Calculated properties

According to HSE06, rhombohedral Ga₂MgN₂ (R3̄m, no. 166) has an average volume per atom of 11.6 Å³ per atom. According to r2SCAN, trigonal CdSr₆H₁₂Br₂ (P3̄, no. 147) has an average volume per atom of 15.8 Å³ per atom. When Ca3P2O8 (R-3m) is measured, the volume is 11.42 Å³/atom (diffraction). At the r2SCAN level, rhombohedral Ca₃P₂O₈ (R3̄, no. 148) shows an average volume per atom of 11.4 Å³ per atom. When Ba3Ge4 (Cmmm) is measured, the volume is 31.12 Å³/atom (diffraction). At the r2SCAN level, monoclinic Ba₃Ge₄ (C2/m, no. 12) shows an average volume per atom of 30.8 Å³ per atom. According to r2SCAN+rVV10, tetragonal ScAuK₂I₆ (P4/mmm, no. 123) has an average volume per atom of 39.6 Å³ per atom. At the r2SCAN+rVV10 level, Ta2CTe2 (P-3m1) shows an average volume per atom of 19.7 Å³ per atom. At the r2SCAN level, tetragonal NbKN₂ (I4̄2d, no. 122) shows an average volume per atom of 18.3 Å³ per atom. At the r2SCAN level, MoRe2B (Cmcm) shows an average volume per atom of 12.5 Å³ per atom. According to rev-vdW-DF2, trigonal Sn₂Ca₂S₃I₂ (P3̄m1, no. 164) has an average volume per atom of 28.8 Å³ per atom. At the r2SCAN level, trigonal Al₆Cu₅Ni (P3̄m1, no. 164) shows an average volume per atom of 12.7 Å³ per atom. According to r2SCAN+rVV10, orthorhombic Na₂CsSb (Pmmn, no. 59) has an average volume per atom of 38.0 Å³ per atom. At the r2SCAN level, monoclinic UBa₂O₂Cl₂F₄ (C2/m, no. 12) shows an average volume per atom of 19.9 Å³ per atom.